Computed values

Measurements on Ti2Y2O7 (Fd-3m) find a formation enthalpy of -3870 kJ/mol, or -3.65 eV/atom (powder, 298.15 K, oxide melt solution calorimetry). With r²SCAN, we obtain for monoclinic Ti$_2$Y$_2$O$_7$ in P2$_1$ a formation energy per atom of -3.65 eV atom⁻¹.